Calculated properties

crystal; symmetry; case; theory; remark; result; measured
C4H12Ag2N4O8Pt; P21/c, no. 14; external pressure of 1 GPa; r²SCAN+D3(BJ); -; mean atomic volume 9.5 Å³/atom; C4H12Ag2N4O8Pt (P21/c) at ambient pressure: volume = 10.39 Å³/atom (120 K, diffraction)
ScTaNi4Ga2; P-6m2, no. 187; -; MACE-MPA-0 (machine-learned potential); -; wavenumber of the lowest-lying optical phonon at the Brillouin zone centre (negative if imaginary) 96.19 cm-1; -
RuZn; P4/mmm, no. 123; at the lattice parameters of FeZn; MS-PBEl; -; "density of states within about 0.2 eV of the Fermi energy 1.164 states/eV per atom; ⟨vF⟩ 4.451 10⁵ m/s"; -
half-Heusler YNiSb; -; -; r²SCANh; -; theoretical smallest direct gap 1.644 eV; -
Co4Pt3; I4/mmm, no. 139; -; DFT (LDA); doubtful: it includes the strain energy of another functional's geometry; formation energy per atom 0.01 eV/atom; -
anticotunnite lithia; -; uniaxial strain ∥ [001]: +1.5%; DFT (r2SCAN); -; theoretical Eg 6.62 eV; unstrained Li2O (Fm-3m): band gap = 8.0 eV
ZrV2C; Cmcm, no. 63; -; DFT-PBEsol; -; mean atomic volume 12.5 Å³/atom; -
SrLaCu2In12; I4/mmm, no. 139; -; PET-OMAD-S (machine-learned potential); -; wavenumber of the lowest-lying optical phonon at the Brillouin zone centre (negative if imaginary) -26.73 cm-1; -
LaAg3O4; Pm-3n; -; HSEsol; -; mean atomic volume 13.8 Å³/atom; -
Sr5Cd; P4/mmm, no. 123; -; hybrid DFT (HSE06); without LO-TO splitting; highest-frequency Γ mode without LO–TO splitting 103 cm-1; -
NaLiAgF6; P-31c, no. 163; -; SCAN; doubtful: it includes the strain energy of another functional's geometry; formation energy per atom -1.95 eV/atom; -
C2H7N3O2; P-1, no. 2; -; r²SCAN+rVV10; doubtful; harmonic average of the effective mass of holes over crystal directions 3.296 m0; -
Ag2ZnCl4; Aem2; -; vdW-DF2; doubtful: it includes the strain energy of another functional's geometry; energy relative to the I-4 ordering 30.31 meV per atom; -
CaMgMo2N6; P1, no. 1; -2% (010) biaxial strain; SCAN; -; average electron effective mass 0.83 m0; -
Cs2RbRuF6; I4/m, no. 87; -; PET-OMat-S (machine-learned potential); -; mean atomic volume 20.9 Å³/atom; -
ordered Sc0.25Ga0.5Al0.25N; I-4, no. 82; -; DFT-PBEsol; -; average electron effective mass 0.38 m0; -
Sc5Co4Cu; P4/mmm, no. 123; -; SG4; -; mean atomic volume 15.0 Å³/atom; -
HfMoVS6; P312; -; sX-LDA; -; total magnetic moment per atom 0.33 μ_B/atom; -
CsKIn2Pb2; P4mm; -; PET-MAD-S 1.6 (machine-learned potential); -; mean atomic volume 38.0 Å³/atom; -
VAg3; Pm-3m, no. 221; -; SevenNet-0 (machine-learned potential); -; formation energy per atom 0.28 eV/atom; -
ZrIr3Ge4; Pm, no. 6; -; MACE-MPA-0 (machine-learned potential); -; wavenumber of the lowest-lying optical phonon at the Brillouin zone centre (negative if imaginary) 64.48 cm-1; -
BeCdHgS3; P3m1, no. 156; -; hybrid DFT (HSE06); -; formation energy per atom -0.56 eV/atom; -
CuNbO3; R-3, no. 148; -; DFT (r2SCAN); -; mean atomic volume 11.4 Å³/atom; CuNbO3 (C2/m): volume = 13.54 Å³/atom (diffraction)
Zr4Ir2Co; R-3m; at 4 GPa; DFT (r2SCAN); -; "density of states within about 0.2 eV of the Fermi energy 0.519 states/eV per atom; spin polarization ratio near the Fermi energy 29.79 %; maximum local spin moment 1.527 Bohr magnetons"; -